Hf3ZrS4Se4 (P2/m), neutral Se vacancy (VSe) (next to 1 Hf and 2 Zr), 24-atom supercell; r2SCAN+rVV10 (remark: doubtful: the moment doesn't fit the electron count, so bands are partly filled on this k-mesh); cell spin magnetic moment 1.77 μ_B; max. atomic spin moment ms 0.288 μ_B
Ni8InSn2 (Immm); PET-OMat-S (machine-learned potential) (remark: without LO-TO splitting); highest Γ-point phonon frequency 253 cm^-1
(11-20) PbSnTe2 surface (R3m), 6.6 Å thick layer; HSE; ⟨dNN⟩ 2.955 Å; height difference between the highest and lowest nuclei in the film 4.482 Å; shortest interatomic contact 2.901 Å
Cu2CdSiS2Se2 (C2), Tl on the Cd site (TlCd), 1 out of 4; PBEsol+D3 (remark: doubtful: it includes the strain energy of another functional's geometry); ΔE_sub 0.92 eV
Mg2SiO4 (P-3m1); HSE; average volume per atom 10.4 Å^3/atom; vs measured: Mg2SiO4 (Pnma): volume = 10.37 Å³/atom (diffraction)
ZrTaTiWC4 (Cm); r²SCAN; ρ 10.34 g/cm3; ⟨dNN⟩ 2.183 Å; a-axis length 10.46 Å; lattice constant b 3.152 Å; lattice constant c 5.463 Å; β (conventional cell) 100.1 degrees
(001) W3Cr2 surface (P4/mmm), 7.6 Å thick layer; HSEsol (remark: doubtful: it includes the strain energy of another functional's geometry); specific surface energy 4.71 J m-2
V5Mn6Al (Immm), neutral V vacancy (site 1 of 3), 24-atom cell; r²SCAN (remark: doubtful); mean outward relaxation of the nearest neighbours around the defect -0.085 Å; greatest distance moved by any host atom 0.105 Å
CuBi, Ge on the Bi site (GeBi) (11-fold site) in a sheet, 1 out of 16; r²SCAN; DOS within ~0.4 eV of EF 0.314 states/eV per atom
BaHfAs2 (R-3m), (11-20) surface, 10.0 Å film; mBEEF; DOS within ~0.2 eV of EF 0.154 states/eV per atom
(100) Ga2AlNP2 surface (I-4m2), 5.5 Å thick layer; AM05; electron affinity 4.60 eV
(11-20) FeCo3 surface (R-3m), 6.2 Å thick layer; GGA-PBEsol; ⟨dNN⟩ 2.372 Å; height difference between the highest and lowest nuclei in the film 5.017 Å; shortest interatomic contact 2.331 Å
CuAlSeTe (Cc); HSE; E_f -0.65 eV/atom
LaSb5O12 (R-3m); HSE; calculated max. energy gap near EF 4.702 eV; calculated HOMO-LUMO gap 4.702 eV
La3AgAl3Ge2 (P31m), neutral Ge vacancy, 27-atom cell; r²SCAN (remark: doubtful: the result may have an error that comes from the set-up or the analysis); mean outward relaxation of the nearest neighbours around the defect -0.023 Å
RhPt5Pd4 (P4/mmm); r2SCAN+SOC; DOS within ~0.2 eV of EF 1.552 states/eV per atom
Ni3C (R-3c), Pd on the Ni site (PdNi), 1 out of 24; HSE; DOS within ~0.4 eV of EF 0.350 states/eV per atom
Cs2NaScH6, (110) film, about 9 Å thick; mBEEF; electron affinity 2.13 eV
La2AgCu3As4 (P-4m2), neutral Cu vacancy (VCu) (4-fold site), 30-atom supercell; r²SCAN; DOS within ~0.4 eV of EF 0.186 states/eV per atom
Pd3Se4 (C2/m); r²SCAN; bulk modulus K 80 GPa
Mg4CuGa (C2/c), neutral Mg self-interstitial (Mg(i)), 24-atom cell, chemical potentials of the pure elements; r²SCAN; energy of formation 0.97 eV
(100) PtPd3Ni4 surface (I4/mmm), 7.5 Å thick layer; r2SCAN+rVV10 (remark: doubtful: it includes the strain energy of another functional's geometry); specific surface energy 2.31 J m-2
Ti2VC3 (I4/mmm); MACE-MPA-0 (machine-learned potential); average volume per atom 9.8 Å^3/atom
(010) CsAuS surface (Cmcm), 8.4 Å thick layer; GGA-PBEsol; electron affinity 1.95 eV
Sb2SeTe2 (P2/m); HSE06+D3(BJ); average volume per atom 28.7 Å^3/atom; vs measured: Sb2SeTe2 (R-3m): volume = 30.32 Å³/atom (302 K, diffraction)
SrMg5Zn2 (Immm), Ag on the Mg site (AgMg) (10-fold site), 1 out of 15; r²SCAN; DOS within ~0.4 eV of EF 0.452 states/eV per atom
Rh2Pt (I4/mmm), (100) surface, 4.1 Å film; mBEEF; WF 4.74 eV
V5Cr (P63/mmc); SevenNet-0 (machine-learned potential) (remark: without LO-TO splitting); highest Γ-point phonon frequency 356 cm^-1
VZn3Ga3 (R-3m); r2SCAN+SOC; E_f -0.12 eV/atom
(11-20) AgRu surface (R-3m), 6.8 Å thick layer; LDA; DOS within ~0.2 eV of EF 1.246 states/eV per atom
(110) Y4AgIn surface (P4/mmm), 10.0 Å thick layer; GGA-PBEsol; specific surface energy 1.00 J m-2
Hf3TiS2Se6 (C2/m), neutral Se on the S site (SeS), 36-atom supercell; r2SCAN+D3(BJ); mean outward relaxation of the nearest neighbours around the defect 0.023 Å; greatest distance moved by any host atom 0.031 Å